Calculated properties

We ran LAK on Ge₂Hf₃SiN₈ in Pm, no. 6 and found that its calculated band gap is 2.63 eV.
We ran r²SCAN on an atomically thin sheet of GeTe and found that its calculated band gap is 0.86 eV.
We ran revPBE+D3(BJ) on beta-brass (ZnCu) in Pm3̄m, no. 221 and found that its calculated band gap is 0.00 eV. When it is measured, the band gap is 0 eV (metallic, no gap).
We ran GGA-PBEsol on Zn₂Cd₂TeSe₃ in R3m, no. 160 and found that its calculated band gap is 0.42 eV.
When an atomically thin sheet of Pt₂Sn₂S₃Se₅ in Pm, no. 6 (1L nanosheet) is calculated with rev-vdW-DF2, the calculated band gap is 1.39 eV.
When the (112̄0) surface plane of ordered PbSe₀.₅Te₀.₅ in R3̄m, no. 166 (4.4-Å-thick slab) is calculated with GGA-PBE, the calculated band gap is 1.28 eV. In the lab, bulk PbSe0.5Te0.5 (alloy, Fm-3m) shows a band gap of 0.3 eV (300 K, optical gap).
When GeSiN₂O in Cm, no. 8 is calculated with DFT-LDA, the calculated band gap is 3.33 eV.
When trigonal Ga₂FeS₄ is calculated with r²SCAN, the calculated band gap is 0.55 eV.
When an atomically thin sheet of GaInSSe in P3m1, no. 156 (2 ML) is calculated with HSE06@PBE, the calculated band gap is 2.09 eV.
When ScInO3 in C2/m is calculated with GGA-PBE, the calculated band gap is 2.91 eV.
We ran HSE06@PBE on SnGeSb₄Te₈ in C2/m, no. 12 (remark: doubtful: the step to a band edge, which was taken from another method's bands, may not hold here) and found that its calculated band gap is 0.29 eV.
When an atomically thin sheet of MoSTe in Cm, no. 8 (1L nanosheet) is calculated with HSE06@PBE, the calculated band gap is 1.77 eV.
We ran HSE on MnSe in Fm-3m and found that its calculated band gap is 0.00 eV. In the lab, MnSe (NaCl type, Fm-3m) shows a band gap of 2.5 eV.
When a film with its surfaces parallel to the (110) planes of ThSiO₄ (approximately 13 Å thick, with Se on the outermost O sites) is calculated with r²SCAN, the calculated band gap is 2.00 eV.
We ran GGA-PBEsol on CoSbS in P2₁3, no. 198 and found that its calculated band gap is 0.50 eV. In the lab, CoSbS (Pbca) shows a band gap of 0.69 eV (thermal gap from high-temperature resistivity, Arrhenius fit of resistivity).
When the (110) surface plane of zinc-blende AlAs (8.1-Å-thick slab) is calculated with DFT-LDA, the calculated band gap is 1.11 eV. In the lab, bulk AlAs (F-43m) shows a band gap of 2.16 eV.
When the (101̄0) surface plane of silver lithium chloride (AgLiCl₂) in R3̄m, no. 166 (6.5-Å-thick slab) is calculated with r²SCAN, the calculated band gap is 1.75 eV.
When ordered Sn₂.₅Ge₀.₅N₄ in Pm, no. 6 is calculated with GGA-PBE, the calculated band gap is 0.33 eV.
When Mg3Sn in P63/mmc is calculated with r²SCAN, the calculated band gap is 0.00 eV.
We ran HSE06@PBE on 2H-WSSe in P6₃mc, no. 186 and found that its calculated band gap is 1.23 eV. Measurements on WSSe (P3m1) find an optical gap of 1.89 eV (film, 1 layer, 4 K, reflectance contrast and photoluminescence).
We ran HSE06@PBE on an atomically thin sheet of Bi₂Te₂S in R3̄m, no. 166 (1L nanosheet) and found that its calculated band gap is 1.53 eV. Experiment gives bulk Bi2Te2S (R-3m) a band gap of 0.22 eV (polycrystal, from the Seebeck coefficient against temperature).
When a sheet of Ge4TeSe3 is calculated with HSE, the calculated band gap is 1.46 eV.
When the (010) surface plane of ordered In₀.₆Ga₀.₄As in Cm, no. 8 (4.2-Å-thick slab) is calculated with GGA-PBE, the calculated band gap is 1.49 eV.
We ran HSEsol on the (100) surface plane of AuPS₄ in I4̄, no. 82 (6.6-Å-thick slab) and found that its calculated band gap is 1.87 eV.
When zinc-blende CdTe is calculated with HSE06@PBE, the calculated band gap is 1.44 eV. Experiment gives it a band gap of 1.49 eV (zincblende, 298 K, direct).
When the (010) surface plane of Cr₂Nb₂CN in P2₁/m, no. 11 (4.6-Å-thick slab) is calculated with GGA-PBEsol (remark: doubtful), the calculated band gap is 0.00 eV.
When the (100) surface plane of Ga₃PSb₂ in I4̄m2, no. 119 (8.5-Å-thick slab) is calculated with GGA-PBE, the calculated band gap is 0.34 eV.
We ran GGA-PBEsol on the (001) surface plane of MoSi2-type ZnTi₂ in I4/mmm, no. 139 (10.7-Å-thick slab) and found that its calculated band gap is 0.00 eV.
When CoMg₃Si₂O₈ in Pmc2₁, no. 26 is calculated with GGA-PBEsol, the calculated band gap is 0.00 eV.
We ran r²SCAN on SrCaTe2 in P4/mmm and found that its calculated band gap is 2.07 eV.
We ran GGA-PBE on an atomically thin sheet of ordered Mo₀.₅W₀.₅S₂ and found that its calculated band gap is 1.70 eV.
When the (110) surface of In2TeS in Pmn21 (7.8 Å film) is calculated with HSE06@PBE, the calculated band gap is 1.28 eV.